First-principles data

As measured, unstrained AlCo2Ti (Fm-3m) has an ordered moment of 0.35 μB (for Co). With PBE, we obtain for AlCo2Ti (P4/mmm, no. 123) ((110)-plane biaxial strain: +1%) an electronic density of states near the Fermi level (within about 0.2 eV) of 0.537 states/eV per atom, an average Fermi velocity of 2.971 10⁵ m/s, a spin polarization near EF of 48.11 %, a largest single-site spin moment (m_max) of 0.562 μB, a strain energy of 2.092 meV per atom and a mean biaxial stress (tension positive) of 2.930 GPa.
With LDA, we obtain for VScC2 (R-3m, no. 166) ((0001)-plane biaxial strain: +1.5%) an electronic density of states near the Fermi level (within about 0.2 eV) of 0.215 states/eV per atom, an average Fermi velocity of 3.966 10⁵ m/s, a strain energy of 6.410 meV per atom and a mean biaxial stress (tension positive) of 6.915 GPa.
Calculations on TaNbN2 (P-6m2) with PBE (remark: doubtful) yield an electronic density of states near the Fermi level (within about 0.2 eV) of 0.067 states/eV per atom.
With vdW-DF-cx, we obtain for WMoO5 (Amm2, no. 38) an electronic density of states near the Fermi level (within about 0.2 eV) of 0.360 states/eV per atom, a spin polarization near EF of -8.88 % and a largest single-site spin moment (m_max) of 0.597 μB.
With vdW-DF-cx, we obtain for Sn2ZnCaLi4 (R-3m, no. 166) (lattice parameters set to Li4CaCdSn2 values) an electronic density of states near the Fermi level (within about 0.2 eV) of 0.300 states/eV per atom.
With r2SCAN+D3(BJ), we obtain for fcc Ca (Fm-3m, no. 225) an electronic density of states near the Fermi level (within about 0.2 eV) of 1.182 states/eV per atom, a direction-averaged Drude plasma frequency of 4.693 eV and a bulk resistivity × MFP, directional mean of 12.50 10⁻¹⁶ Ω m².
Calculations on Pb4GeCSn2 (Pm, no. 6) with r2SCAN yield an electronic density of states near the Fermi level (within about 0.2 eV) of 0.366 states/eV per atom.
Calculations on Sn3Cu (Pm-3m, no. 221) with PBEsol yield an electronic density of states near the Fermi level (within about 0.2 eV) of 0.442 states/eV per atom.
Calculations on CdSiP2 (P3m1) with PBE yield an electronic density of states near the Fermi level (within about 0.2 eV) of 0.332 states/eV per atom and an average Fermi velocity of 3.834 10⁵ m/s.
With LDA, we obtain for B4N3As (P3m1) an electronic density of states near the Fermi level (within about 0.2 eV) of 0.196 states/eV per atom.
With SCAN, we obtain for CuCdInO3 (P3m1) an electronic density of states near the Fermi level (within about 0.2 eV) of 0.367 states/eV per atom.
Calculations on Al3Lu (Pm-3m, no. 221) (lattice parameters set to ScAl3 values) with r2SCAN yield an electronic density of states near the Fermi level (within about 0.2 eV) of 0.272 states/eV per atom and an average Fermi velocity of 8.786 10⁵ m/s.
Calculations on NiPd2CoGe4 (Pm, no. 6) with AM05 yield an electronic density of states near the Fermi level (within about 0.2 eV) of 0.311 states/eV per atom.
With PBE, we obtain for Ni3IrSi4 (Pm, no. 6) ((100)-plane biaxial strain: +1%) an electronic density of states near the Fermi level (within about 0.2 eV) of 0.278 states/eV per atom and a mean biaxial stress (tension positive) of 2.265 GPa.
Calculations on AsSbSeTe2 (Imm2, no. 44) with PBE yield an electronic density of states near the Fermi level (within about 0.2 eV) of 0.576 states/eV per atom.
Calculations on VMoB2 (I4_1md, no. 109) with r2SCAN yield an electronic density of states near the Fermi level (within about 0.2 eV) of 0.411 states/eV per atom.
With LDA, we obtain for L12 Ni3Ge (Pm-3m) (remark: doubtful) an electronic density of states near the Fermi level (within about 0.2 eV) of 0.459 states/eV per atom.
With PBEsol, we obtain for Al4NiPt2Co (I4mm, no. 107) an electronic density of states near the Fermi level (within about 0.2 eV) of 0.425 states/eV per atom, a spin polarization near EF of 9.71 % and a largest single-site spin moment (m_max) of 0.542 μB.
Calculations on Sn2InAg5 (Pmm2, no. 25) (1 GPa) with PBE+D3(BJ) yield an electronic density of states near the Fermi level (within about 0.2 eV) of 0.285 states/eV per atom.
With PBE, we obtain for ZnSe (Fm-3m) an electronic density of states near the Fermi level (within about 0.2 eV) of 0.271 states/eV per atom and an average Fermi velocity of 5.026 10⁵ m/s.
Calculations on HfN (P6_3/mmc, no. 194) with PBEsol yield an electronic density of states near the Fermi level (within about 0.2 eV) of 0.253 states/eV per atom.
Calculations on W3V (Cmmm, no. 65) ((001)-plane biaxial strain: -0.5%) with PBE+SOC yield an electronic density of states near the Fermi level (within about 0.2 eV) of 0.457 states/eV per atom.
Calculations on Ga5Co2Ru3 (R-3m, no. 166) ((0001)-plane biaxial strain: +1.5%) with r2SCAN (remark: doubtful) yield an electronic density of states near the Fermi level (within about 0.2 eV) of 0.527 states/eV per atom.
With PBEsol, we obtain for TaIrCo2 (P4/mmm) (+3.38% shear strain between [110] and [001]) an electronic density of states near the Fermi level (within about 0.2 eV) of 0.830 states/eV per atom, an average Fermi velocity of 3.040 10⁵ m/s, a strain energy of 9.358 meV per atom and a shear stress of 6.989 GPa.
With r2SCAN, we obtain for Al2Ti (Fm-3m, no. 225) an electronic density of states near the Fermi level (within about 0.2 eV) of 0.642 states/eV per atom and an average Fermi velocity of 4.608 10⁵ m/s.
With LDA, we obtain for AlMgB2C2 (Pmm2, no. 25) an electronic density of states near the Fermi level (within about 0.2 eV) of 0.189 states/eV per atom.
In the lab, Mg (hcp, P63/mmc) shows a shear modulus of 16.5 GPa and a Young's modulus of 45 GPa (298 K). Calculations on Mg (R-3m, no. 166) with PBEsol yield an electronic density of states near the Fermi level (within about 0.2 eV) of 0.394 states/eV per atom, a VRH shear modulus G of 19.78 GPa, a Young's modulus (Voigt–Reuss–Hill average) of 50.53 GPa, a C11 of 66.64 GPa, a C12 of 28.08 GPa and a C13 of 20.83 GPa.
Calculations on Cu6P3As (R-3m, no. 166) with PBE (remark: doubtful) yield an electronic density of states near the Fermi level (within about 0.2 eV) of 0.597 states/eV per atom.
With PBEsol, we obtain for SnAl2PbO6 (Fm-3m, no. 225) an electronic density of states near the Fermi level (within about 0.2 eV) of 0.462 states/eV per atom.
Calculations on SiGe2C (P-4m2) (+1% uniaxial strain along [100]) with SCAN yield an electronic density of states near the Fermi level (within about 0.2 eV) of 0.052 states/eV per atom.
Calculations on InCo2 (P6_3/mmc, no. 194) (16 GPa) with WC yield an electronic density of states near the Fermi level (within about 0.2 eV) of 1.643 states/eV per atom, a spin polarization near EF of -66.05 % and a largest single-site spin moment (m_max) of 1.285 μB.
With PBE, we obtain for Ru2TiTa (P4/mmm, no. 123) ((100)-plane biaxial strain: -3%) an electronic density of states near the Fermi level (within about 0.2 eV) of 0.768 states/eV per atom.